First-principles data

Calculations on Cs2PtC2 [P-3m1, trigonal] with DFT (r2SCAN) yield an a of 5.703 angstrom, a unit-cell parameter c of 5.213 angstrom, a theoretical density of 5.485 g/cc and an average nearest-neighbour interatomic distance of 2.236 angstrom. In experiments on it, a = 5.63, c = 5.229 Å (diffraction).
Calculations on Eu2CoIn8 [P4/mmm, tetragonal] with PBE+U yield an a of 4.693 angstrom and a unit-cell parameter c of 12.57 angstrom.
With DFT (PBE), we obtain for Y3Pt2Ga9 [Immm, orthorhombic] an a of 4.216 angstrom, a b-axis lattice constant of 10.10 angstrom, a unit-cell parameter c of 12.33 angstrom, a theoretical density of 8.122 g/cc, an average nearest-neighbour interatomic distance of 2.698 angstrom and a minimum distance from Pt to its nearest neighbors of 2.559 angstrom.
With DFT (PBEsol), we obtain for SnSi2GeO8 [C2] an a of 7.136 angstrom, a b-axis lattice constant of 7.121 angstrom, a unit-cell parameter c of 7.248 angstrom, a theoretical density of 3.385 g/cc, an average nearest-neighbour interatomic distance of 1.666 angstrom and a cell angle beta (conventional cell) of 90.00 deg.
Calculations on PZT 50/50 [Pmm2, orthorhombic] ((010) plane strained biaxially by +2.4%) with DFT (PBE) yield an a of 4.126 angstrom, a b-axis lattice constant of 7.847 angstrom, a unit-cell parameter c of 4.571 angstrom, a theoretical density of 7.288 g/cc, an average nearest-neighbour interatomic distance of 2.038 angstrom and a minimum distance from Ti to its nearest neighbors of 1.738 angstrom.
Calculations on TiTa [Cmmm, orthorhombic] (uniaxial strain ∥ [100]: -2.4%) with DFT (PBEsol) yield an a of 3.152 angstrom, a b-axis lattice constant of 4.641 angstrom, a unit-cell parameter c of 4.641 angstrom, a theoretical density of 11.19 g/cc, an average nearest-neighbour interatomic distance of 2.805 angstrom and a minimum distance from Ti to its nearest neighbors of 2.805 angstrom.
With DFT (PBEsol), we obtain for LaBiScAlO6 [I-4, tetragonal] an a of 5.481 angstrom, a unit-cell parameter c of 7.849 angstrom, a theoretical density of 7.266 g/cc and an average nearest-neighbour interatomic distance of 2.025 angstrom.
With DFT (PBEsol), we obtain for sodium chromite [C2/m, monoclinic] (uniaxial strain ∥ [001]: -1.5%) an a of 5.066 angstrom, a b-axis lattice constant of 2.985 angstrom, a unit-cell parameter c of 5.509 angstrom, a theoretical density of 4.479 g/cc, an average nearest-neighbour interatomic distance of 2.073 angstrom and a minimum distance from Cr to its nearest neighbors of 1.999 angstrom.
Calculations on Ga2NAs [P3m1] (+2% uniaxial strain along [11-20]) with DFT (PBE) yield an a of 3.628 angstrom, a unit-cell parameter c of 6.079 angstrom, a theoretical density of 5.401 g/cc, an average nearest-neighbour interatomic distance of 2.113 angstrom, a minimum distance from As to its nearest neighbors of 2.375 angstrom and a longest As–neighbour distance in the first coordination sphere of 2.497 angstrom.
With DFT (r2SCAN), we obtain for HfZrNb2N4 [Pmm2, orthorhombic] ((001) plane strained biaxially by +1%) an a of 3.093 angstrom, a b-axis lattice constant of 5.570 angstrom, a unit-cell parameter c of 5.278 angstrom, a theoretical density of 9.341 g/cc, an average nearest-neighbour interatomic distance of 2.239 angstrom and a minimum distance from Nb to its nearest neighbors of 2.245 angstrom.
Calculations on HfWC2 [R-3m] (+2.4% biaxial strain in the (11-20) plane) with DFT (r2SCAN) yield an a of 3.212 angstrom, a unit-cell parameter c of 15.93 angstrom, a theoretical density of 13.78 g/cc, an average nearest-neighbour interatomic distance of 2.234 angstrom, a minimum distance from W to its nearest neighbors of 2.215 angstrom and a longest W–neighbour distance in the first coordination sphere of 2.260 angstrom.
Calculations on Pt2Mo-type VNi2 (under 4.5 GPa pressure) with DFT (PBE) yield an a of 2.515 angstrom, a b-axis lattice constant of 3.543 angstrom, a unit-cell parameter c of 7.559 angstrom, a theoretical density of 8.297 g/cc, an average nearest-neighbour interatomic distance of 2.505 angstrom and a minimum distance from Ni to its nearest neighbors of 2.503 angstrom. When VNi2 (Immm) is measured, a = 2.559, b = 3.549, c = 7.641 Å (diffraction, on the paper's own axes).
With DFT (PBEsol), we obtain for CrMnB8 [C2/m] (+0.5% biaxial strain in the (001) plane) an a of 7.181 angstrom, a b-axis lattice constant of 2.893 angstrom, a unit-cell parameter c of 7.118 angstrom, a theoretical density of 4.393 g/cc, an average nearest-neighbour interatomic distance of 1.788 angstrom and a minimum distance from B to its nearest neighbors of 1.716 angstrom.
With DFT (PBEsol), we obtain for NbV3O8 [P2/m] an a of 4.605 angstrom, a b-axis lattice constant of 2.909 angstrom, a unit-cell parameter c of 9.197 angstrom, a theoretical density of 5.037 g/cc, an average nearest-neighbour interatomic distance of 1.910 angstrom and a cell angle beta (conventional cell) of 90.62 deg.
Calculations on Ca2TaPbO6 [P4/mmm, tetragonal] (under 2.5 GPa pressure) with DFT (LDA) yield an a of 5.878 angstrom, a unit-cell parameter c of 4.066 angstrom, a theoretical density of 6.671 g/cc, an average nearest-neighbour interatomic distance of 2.156 angstrom and an avg. NN distance at the Pb site (6 neighbors) of 2.163 angstrom.
Calculations on BaSrRu2O6 [Amm2, orthorhombic] ((001) plane strained biaxially by -1.2%) with DFT (PBEsol) yield an a of 7.360 angstrom, a b-axis lattice constant of 3.201 angstrom, a unit-cell parameter c of 10.41 angstrom, a theoretical density of 7.084 g/cc, an average nearest-neighbour interatomic distance of 2.098 angstrom and a minimum distance from Sr to its nearest neighbors of 2.527 angstrom.
With DFT (PBE), we obtain for ordered NiGe0.5Si0.5 [Pmn2_1, orthorhombic] (uniaxial strain ∥ [100]: -1%) an a of 3.357 angstrom, a b-axis lattice constant of 5.355 angstrom, a unit-cell parameter c of 5.762 angstrom, a theoretical density of 6.992 g/cc, an average nearest-neighbour interatomic distance of 2.323 angstrom and a minimum distance from Ge to its nearest neighbors of 2.368 angstrom.
Calculations on Mg2CdPb [Pmm2, orthorhombic] with DFT (PBE) yield an a of 3.371 angstrom, a b-axis lattice constant of 5.345 angstrom, a unit-cell parameter c of 5.398 angstrom, a theoretical density of 6.287 g/cc, an average nearest-neighbour interatomic distance of 3.136 angstrom and a minimum distance from Cd to its nearest neighbors of 3.104 angstrom.
With PBE+U, we obtain for LuCr4Mn3O12 [Im-3, cubic] an a of 7.460 angstrom.
With DFT (PBE), we obtain for Mn4Al3B2 [P4/mmm, tetragonal] an a of 8.250 angstrom and a unit-cell parameter c of 2.824 angstrom.
With DFT (PBEsol), we obtain for BST50 [Amm2, orthorhombic] an a of 7.862 angstrom, a b-axis lattice constant of 5.589 angstrom, a unit-cell parameter c of 5.599 angstrom, a theoretical density of 5.625 g/cc and an average nearest-neighbour interatomic distance of 2.074 angstrom.
Calculations on BaCuTiO4 [I4mm, tetragonal] (under 4 GPa pressure) with DFT (PBEsol) yield an a of 3.689 angstrom, a unit-cell parameter c of 12.52 angstrom, a theoretical density of 6.097 g/cc, an average nearest-neighbour interatomic distance of 2.023 angstrom, a minimum distance from Ti to its nearest neighbors of 2.014 angstrom and a longest Ti–neighbour distance in the first coordination sphere of 2.014 angstrom.
With DFT (r2SCAN), we obtain for TiPtSiGe [Pmn2_1, orthorhombic] an a of 3.598 angstrom, a b-axis lattice constant of 5.564 angstrom, a unit-cell parameter c of 6.364 angstrom, a theoretical density of 8.957 g/cc, an average nearest-neighbour interatomic distance of 2.554 angstrom and a minimum distance from Ge to its nearest neighbors of 2.558 angstrom.
Calculations on monoclinic tungsten(VI) oxide [P2_1/c, monoclinic] ((100) plane strained biaxially by -1.2%) with DFT (PBEsol) yield an a of 7.655 angstrom, a b-axis lattice constant of 7.408 angstrom, a unit-cell parameter c of 7.604 angstrom, a theoretical density of 7.143 g/cc, an average nearest-neighbour interatomic distance of 1.813 angstrom and a minimum distance from O to its nearest neighbors of 1.797 angstrom. When WO3 (monoclinic, P21/c) is measured, a = 7.297, b = 7.528, c = 7.68 Å (powder, P21/n setting, XRD Rietveld refinement, on the paper's own axes). When unstrained WO3 (P21/c) is measured, the density is 7.16 g/cm³.
With PBE+D3(BJ), we obtain for ordered MoS1.25Se0.75 [P3m1, trigonal] ((0001) plane strained biaxially by +2.4%) an a of 3.272 angstrom, a unit-cell parameter c of 24.44 angstrom, a theoretical density of 5.724 g/cc, an average nearest-neighbour interatomic distance of 2.450 angstrom, a minimum distance from Se to its nearest neighbors of 2.534 angstrom and a longest Se–neighbour distance in the first coordination sphere of 2.535 angstrom.
Calculations on WTeO6 [P4/mmm] (at 5 GPa) with DFT (r2SCAN) yield an a of 3.752 angstrom, a unit-cell parameter c of 7.489 angstrom, a theoretical density of 6.416 g/cc, an average nearest-neighbour interatomic distance of 1.873 angstrom, a minimum distance from O to its nearest neighbors of 1.867 angstrom and a longest O–neighbour distance in the first coordination sphere of 1.877 angstrom.
Calculations on MnFe2Ni9 [P-3m1, trigonal] with DFT (PBEsol) yield an a of 4.942 angstrom, a unit-cell parameter c of 6.057 angstrom, a theoretical density of 9.007 g/cc, an average nearest-neighbour interatomic distance of 2.461 angstrom, a minimum distance from Fe to its nearest neighbors of 2.464 angstrom and a longest Fe–neighbour distance in the first coordination sphere of 2.471 angstrom.
With DFT (PBE), we obtain for MgNi2P [Pnma] an a of 6.442 angstrom, a b-axis lattice constant of 6.346 angstrom and a unit-cell parameter c of 5.010 angstrom. When it is measured, a = 6.477, b = 6.364, c = 5.001 Å (Guinier X-ray powder diffraction, on the paper's own axes).
Calculations on L11 PtPd ((0001) plane strained biaxially by -1%) with DFT (PBEsol) yield an a of 2.719 angstrom, a unit-cell parameter c of 13.67 angstrom, a theoretical density of 17.15 g/cc, an average nearest-neighbour interatomic distance of 2.719 angstrom, a minimum distance from Pt to its nearest neighbors of 2.719 angstrom and a longest Pt–neighbour distance in the first coordination sphere of 2.767 angstrom.
Calculations on TiHf3C3N [R3m] (+1% biaxial strain in the (0001) plane) with DFT (PBEsol) yield an a of 3.228 angstrom, a unit-cell parameter c of 31.01 angstrom, a theoretical density of 11.27 g/cc, an average nearest-neighbour interatomic distance of 2.246 angstrom, a minimum distance from N to its nearest neighbors of 2.253 angstrom and a longest N–neighbour distance in the first coordination sphere of 2.265 angstrom.
Calculations on Mg2ZnO3 [P-3m1, trigonal] with DFT (PBEsol) yield an a of 2.997 angstrom, a unit-cell parameter c of 7.308 angstrom, a theoretical density of 4.733 g/cc and an average nearest-neighbour interatomic distance of 2.106 angstrom.
With DFT (PBE), we obtain for Ba2PtAuAs2 [P-6m2, hexagonal] ((11-20) plane strained biaxially by +0.75%) an a of 4.478 angstrom, a unit-cell parameter c of 9.587 angstrom, a theoretical density of 8.198 g/cc, an average nearest-neighbour interatomic distance of 2.863 angstrom, a minimum distance from Pt to its nearest neighbors of 2.572 angstrom and a longest Pt–neighbour distance in the first coordination sphere of 2.587 angstrom.